DFT results

MoGa$_{2}$N$_{4}$ (space group R$\bar{3}$, no. 148); G0W0 with the Bethe-Salpeter equation (from r²SCAN); computed optical gap by G0W0 and the Bethe-Salpeter equation 2.67 eV; energy of the lowest direct exciton by G0W0 and the Bethe-Salpeter equation 2.67 eV; computed binding energy of the exciton that the optical gap counts 0.44 eV
BC$_{20}$BrF$_{14}$ (space group P$\bar{1}$, no. 2); G0W0 with the Bethe-Salpeter equation (from r²SCAN); computed optical gap by G0W0 and the Bethe-Salpeter equation 2.42 eV; energy of the lowest direct exciton by G0W0 and the Bethe-Salpeter equation 2.45 eV; computed binding energy of the exciton that the optical gap counts 1.63 eV
K2Hf3O6(O2) (space group C2/m); G0W0 with the Bethe-Salpeter equation (from r²SCAN); computed optical gap by G0W0 and the Bethe-Salpeter equation 3.69 eV; energy of the lowest direct exciton by G0W0 and the Bethe-Salpeter equation 3.69 eV; computed binding energy of the exciton that the optical gap counts 0.97 eV
Se$_{2}$S$_{4}$O$_{6}$F$_{2}$ (space group P$\bar{1}$, no. 2); G0W0 with the Bethe-Salpeter equation (from r²SCAN); computed optical gap by G0W0 and the Bethe-Salpeter equation 2.64 eV; energy of the lowest direct exciton by G0W0 and the Bethe-Salpeter equation 2.71 eV; computed binding energy of the exciton that the optical gap counts 0.92 eV
GaLaGeO$_{5}$ (space group Pbam, no. 55); G0W0 with the Bethe-Salpeter equation (from r²SCAN) (remark: estimated for the indirect exciton, with the direct one at 5.49 eV); computed optical gap by G0W0 and the Bethe-Salpeter equation 5.32 eV
C$_{16}$H$_{20}$B$_{2}$N$_{2}$ (space group P2$_{1}$/c, no. 14); G0W0 with the Bethe-Salpeter equation (from r²SCAN) (remark: estimated for the indirect exciton, with the direct one at 2.85 eV); computed optical gap by G0W0 and the Bethe-Salpeter equation 2.74 eV
MgWO4 (space group C2/m); G0W0 with the Bethe-Salpeter equation (from r²SCAN) (remark: estimated for the indirect exciton, with the direct one at 4.37 eV); computed optical gap by G0W0 and the Bethe-Salpeter equation 3.80 eV [lab value: MgWO4 (P2/c): band gap = 4.95 eV (77 K, excitation threshold of thermally stimulated luminescence)]
GeTe2Se2S6O18F6 (space group P-1); G0W0 with the Bethe-Salpeter equation (from r²SCAN); computed optical gap by G0W0 and the Bethe-Salpeter equation 2.14 eV; energy of the lowest direct exciton by G0W0 and the Bethe-Salpeter equation 2.15 eV; computed binding energy of the exciton that the optical gap counts 1.63 eV
Si3O6Se (space group Cm); G0W0 with the Bethe-Salpeter equation (from r²SCAN); computed optical gap by G0W0 and the Bethe-Salpeter equation 1.20 eV; energy of the lowest direct exciton by G0W0 and the Bethe-Salpeter equation 1.20 eV; binding energy of the lowest singlet exciton on G0W0's levels 2.98 eV
Ti$_{4}$Hg$_{3}$SrO$_{12}$ (space group C2/m, no. 12); G0W0 with the Bethe-Salpeter equation (from r²SCAN) (remark: estimated for the indirect exciton, with the direct one at 2.79 eV); computed optical gap by G0W0 and the Bethe-Salpeter equation 2.57 eV
In$_{4}$BaSe$_{7}$ (space group Pc, no. 7); G0W0 with the Wannier-Mott model (from r²SCAN) (remark: with the binding by the Wannier-Mott model); computed optical gap by G0W0 and the Bethe-Salpeter equation 2.57 eV; energy of the lowest direct exciton by G0W0 and the Bethe-Salpeter equation 2.57 eV
Mg$_{3}$TeO$_{6}$ (magnesium orthotellurate) (space group R$\bar{3}$, no. 148); G0W0 with the Bethe-Salpeter equation (from r²SCAN) (remark: estimated for the indirect exciton, with the direct one at 5.69 eV); computed optical gap by G0W0 and the Bethe-Salpeter equation 5.44 eV
antifluorite diberyllium carbide; G0W0 with the Wannier-Mott model (from r²SCAN) (remark: estimated for the indirect exciton, with the direct one at 5.52 eV, and with the binding by the Wannier-Mott model); computed optical gap by G0W0 and the Bethe-Salpeter equation 2.17 eV